Simulation summary

| formula | symmetry | system | functional | result | measured |
|---|---|---|---|---|---|
| Sr6SnO8 | Fm-3m, #225 | start: r²SCAN | GW (G₀W₀@r2SCAN) | calculated band gap 4.62 eV | - |
| Ca2YSe3 | P-3m1, #164 | - | DFT-PBEsol | bulk modulus 62 GPa | - |
| ilmenite-type MgMnO3 | - | - | DFT-r2SCAN | bulk modulus 184 GPa | - |
| Sr3(BO3)P | P63/mmc, #194 | - | DFT-HSE06 | lattice thermal conductivity in its best direction at 300 K by the Boltzmann equation in HSE06 2.70 W/(m K) | - |
| Sc3GeSe2 | Immm, #71 | - | DFT-r2SCAN | phonon-limited resistivity at 300 K along the best direction 17.52 μΩ cm | - |
| KFeMo2O8 | P-3m1 | - | r2SCAN+U with the gap of HSE06, with independent particles | film's extinction coefficient k at 248 nm 0.51; film's refractive index n at 248 nm 2.15 | - |
| Ba2ZnO3 | C2/c, #15 | - | r2SCAN0 | volume 17.2 Å³/atom | volume 17.36 Å³/atom (diffraction) |
| BaSrMo2O6 | P4/mmm, #123 | - | DFT-r2SCAN | volume 13.0 Å³/atom | - |
| Ca2Si2As3P | C2 | - | r2SCANh | static dielectric constant 22.0 | - |
| Mg2CdSe3 | Cc, #9 | (010) surface plane | r2SCAN+rVV10 | ionization potential 6.45 eV | - |
| Cd2Si2SbAs3 | C2 | - | phonons at Γ and the response to a field (r2SCAN) | static permittivity, as AMSET was given it 14.8; polar phonon's effective energy 23 meV | - |
| ZrVO4 | P2/c, #13 | - | DFT-HSE06 | calculated band gap 2.93 eV | - |